## beta-BeO, +3% biaxial strain in the (100) plane
HSE06 results
theoretical smallest direct gap: 8.723 eV
hole mass (harmonic mean over directions): 1.345 m_e
median energy of the optical transitions: 16.06 eV
energy relative to the unstrained cell: 16.74 meV/atom
mean in-plane stress, positive in tension: 12.50 GPa
experiment: unstrained BeO (wurtzite, P63mc): band gap 10.6 eV

## tetragonal CdHg2ZnTe4 (P-4m2, tetragonal)
HSE12 results
theoretical smallest direct gap: 1.077 eV

## Mg2TiO4 (I-42d)
B3LYP results
theoretical smallest direct gap: 6.494 eV

## cubic AgBC4N4 (P-43m, cubic)
vdW-DF-cx results
theoretical smallest direct gap: 4.220 eV

## Cu2InGaSe4 (I-4)
DD-RSH-CAM results
theoretical smallest direct gap: 2.710 eV

## tetragonal KCd2InS4 (I-42m, tetragonal)
HSE06 results
theoretical smallest direct gap: 2.322 eV

## orthorhombic AgC4N3 (Ima2, orthorhombic), +1.6% biaxial strain in the (010) plane
LC-ωPBE results
theoretical smallest direct gap: 10.15 eV

## Ca3Sn2O7 (I4/mmm), on the lattice of Ca3V2O7
r²SCAN+rVV10 results
theoretical smallest direct gap: 5.710 eV

## InAlP2 (P3m1), on the lattice of InAlAs2
evGW0@r²SCAN results
theoretical smallest direct gap: 1.930 eV
experiment: In0.5Al0.5P (zincblende random alloy, F-43m): smallest direct gap 2.6 eV (film, low-temperature optical absorption)

## cubic BiTlF6 (Fm-3m, cubic), -2.4% uniaxial strain along [001]
GGA-PBEsol results
theoretical smallest direct gap: 2.829 eV

## tetragonal InGa2AlSb4 (I-4, tetragonal)
HSE06 results
theoretical smallest direct gap: 1.004 eV
shear modulus (Hill average): 31.25 GPa
Young's modulus (Hill average): 77.99 GPa
elastic constant C11: 82.63 GPa
elastic constant C12: 38.75 GPa
elastic constant C13: 36.05 GPa

## rhombohedral In4Al3P5As2 (R3m, rhombohedral), +2% uniaxial strain along [11-20]
HSE06 results
theoretical smallest direct gap: 1.639 eV
energy relative to the unstrained cell: 3.063 meV/atom
uniaxial stress, positive in tension: 2.038 GPa

## monoclinic C4H7I2NS2 (Cc, monoclinic), at 5 GPa
HISS results
theoretical smallest direct gap: 3.631 eV

## Pb4GeS2Se3 (R-3m)
HSE06 results
theoretical smallest direct gap: 0.682 eV
shear modulus (Hill average): 33.68 GPa
Young's modulus (Hill average): 84.02 GPa
elastic constant C11: 96.70 GPa
elastic constant C12: 27.13 GPa
elastic constant C13: 41.08 GPa

## orthorhombic CaAuO2 (Cmmm, orthorhombic)
HSE06 results
remark: doubtful
theoretical smallest direct gap: 0.445 eV

## rutile TiO2
HSE03 results
theoretical smallest direct gap: 3.079 eV
experiment: smallest direct gap 3.2 eV (rutile)

## orthorhombic GaIn5P3Sb3 (Pmm2, orthorhombic)
TASK results
theoretical smallest direct gap: 0.516 eV

## orthorhombic Cs2MgCdAg2S4 (C222, orthorhombic)
HSE06 results
theoretical smallest direct gap: 3.276 eV
median energy of the optical transitions: 7.055 eV

## Hf3PtS6Se2 (P3m1)
SCAN0 results
theoretical smallest direct gap: 2.881 eV

## monoclinic Cu2CdSiS2Se2 (C2, monoclinic), +0.75% shear strain between [100] and [010]
HSE06 results
theoretical smallest direct gap: 1.884 eV
hole mass (harmonic mean over directions): 0.446 m_e
energy relative to the unstrained cell: 0.146 meV/atom
shear stress: 0.286 GPa

## triclinic Ag3AuCd2O8 (P-1, triclinic)
GLLB-SC results
theoretical smallest direct gap: 1.688 eV

## orthorhombic TlPbI3 (Cmcm, orthorhombic), +1.2% biaxial strain in the (001) plane
HSE06@PBE results
theoretical smallest direct gap: 2.749 eV
experiment: unstrained TlPbI3 (Cmcm): band gap 2.3 eV

## tetragonal RbCl2 (I4/mmm, tetragonal)
HISS results
theoretical smallest direct gap: 5.199 eV
hole mass (harmonic mean over directions): 1.932 m_e

## triclinic In4Hf2PbO12 (P1, triclinic)
r²SCAN results
theoretical smallest direct gap: 2.024 eV